DFT results

As measured, unstrained BeO (wurtzite, P63mc) has a static permittivity of 6.5 (293 K, at 1 MHz). Within GGA-PBEsol, wurtzite BeO (-3% [0001] uniaxial strain) is found to have a static dielectric constant κ of 6.9.
Within GGA-PBE, vacancy-ordered double perovskite Cl₆Cs₂Pd is found to have a static dielectric constant κ of 6.0.
When unstrained AlSb (F-43m) is measured, the static permittivity is 12.04. wurtzite AlSb ((10-10) in-plane biaxial strain of -1%) was studied in GGA-PBE (remark: doubtful), where its static dielectric constant κ equals 12.9.
Within GGA-PBE, monoclinic Ga₃N₄Y (space group Cm, no. 8) is found to have a static dielectric constant κ of 12.9.